Simulation summary

[B3LYP] Br6PRb3 in Fm-3m: computed smallest direct gap = 3.740 eV
[rev-vdW-DF2] BiCoO2S in Pmm2: largest spin moment on one atom = 1.796 μB
[GGA-PBE] O6Pb2RuZr in C2/m: formation energy = -1.7 eV/atom
[r2SCAN meta-GGA] CdHg3S3Se3Zn2 in P31m: formation energy = -0.5 eV/atom
[r2SCAN meta-GGA] CoGe4Ni2Ru in Pm, +3% (001) biaxial strain: volume = 14 Å³/atom
[RPBE] ordered Ge0.25Si0.75 in Cm: hole mass (harmonic mean over directions) = 0.265 m_e
[GGA-PBEsol] CFe2S in Pmc21: volume = 10 Å³/atom
[r2SCAN meta-GGA] dhcp aluminum, P = 6 GPa (remark: without LO-TO splitting): highest zone-center phonon = 387 cm-1
[GGA-PBEsol] AgAlO2 in P63/mmc, +3% biaxial strain in the (0001) plane: computed band gap = 1.6 eV [experiment: unstrained AgAlO2 (Pna21): band gap = 2.83 eV]
[HSE06@PBE] CdMg3O6Zn2 in Pm: computed smallest direct gap = 2.789 eV
[PET-MAD-S 1.6 (machine-learned potential)] Br3Cl3CsKPt in R3m: formation energy = -1.4 eV/atom
[MACE-MPA-0 (machine-learned potential)] MgO2Sn, isolated sheet: formation energy = -1.9 eV/atom